crystal & symmetry & case & functional & remark & result & experimental value \\
\hline
FeCoMnNi & Pmmm, orthorhombic & -2% uniaxial strain along [100] & MEAM (force field) & - & V/N 11.5 Å^3/atom & - \\
InAsS₄ & - & free-standing 2D crystal, +4% biaxial strain in its plane & PBEsol & - & calculated E_gap 0.00 eV & - \\
SnF4 & I4/mmm & at 2 GPa & PET-OMat-S+D3(BJ) (machine-learned potential) & - & V/N 13.1 Å^3/atom & SnF4 (I4/mmm) at ambient pressure: volume = 13.01 Å³/atom (diffraction) \\
orthorhombic sodium metatantalate & Pnma, orthorhombic & at 4 GPa & PET-OMAD-S+D3(BJ) (machine-learned potential) & - & V/N 11.2 Å^3/atom & NaTaO3 (Pnma) at ambient pressure: volume = 12.54 Å³/atom (diffraction) \\
LiPtIn₂ & Fm3̄m, cubic & - & PET-OMat-S (machine-learned potential) & - & ΔEf -0.51 eV atom⁻¹ & - \\
chalcopyrite magnesium silicon diphosphide & - & +3% biaxial strain in the (001) plane, other dimensions held & PBE & without LO-TO splitting & highest Γ-point phonon frequency 434 cm-1 & - \\
Au2Pb & Fd-3m & - & r2SCAN & doubtful: the k-mesh, or the interpolation on it, may be too coarse & G_Hill 20.91 GPa; Young's modulus E in the Hill approximation 58.48 GPa; second-order elastic constant C11 120.8 GPa; second-order elastic constant C12 83.62 GPa; second-order elastic constant C44 22.60 GPa & - \\
4H-Ge & P63/mmc & +2% biaxial strain in the (0001) plane & PW91 & without LO-TO splitting & highest Γ-point phonon frequency 262 cm-1 & unstrained Ge (diamond, Fd-3m): highest zone-centre phonon = 300.6 cm⁻¹ (Raman) \\
SnSi₅C₆ & C2, monoclinic & - & HSE06@PBE & - & calculated E_gap 2.29 eV & - \\
monoclinic lithium metaborate & - & - & GLLB-SC & - & hole effective mass (harmonic mean over directions) 2.269 m_0 & - \\
ordered HgS₀.₂₅Te₀.₇₅ & Pmm2, orthorhombic & - & r2SCAN & - & frequency of the lowest Γ-point optical mode (negative values denote imaginary frequencies) 10.68 cm-1 & - \\
TaVCSi & R3m & +2.25% biaxial strain in the (0001) plane, other dimensions held & PBE & - & density of states N(E) averaged over approximately EF ± 0.2 eV 0.888 states/eV per atom; average Fermi velocity 3.512 10⁵ m/s; direction-averaged in-plane stress σip (positive for tension) 8.219 GPa & - \\
AgCrTe₂ & R3m, rhombohedral & - & PET-OMat-S (machine-learned potential) & - & V/N 26.4 Å^3/atom & - \\
Ga3PAs2 & P63mc & - & GW (G0W0@PBE) & - & calculated minimum direct band gap 1.485 eV & - \\
NbWMo & P3m1, trigonal & - & PBEsol & - & length of lattice vector a 4.491 Å; cell parameter along the c axis 2.761 Å; D_calc 12.83 g/cm3; average distance from each atom to its closest neighbor 2.745 Å & - \\
NiO (nickelous oxide) & - & free-standing 2D crystal & WC & - & calculated E_gap 0.00 eV & - \\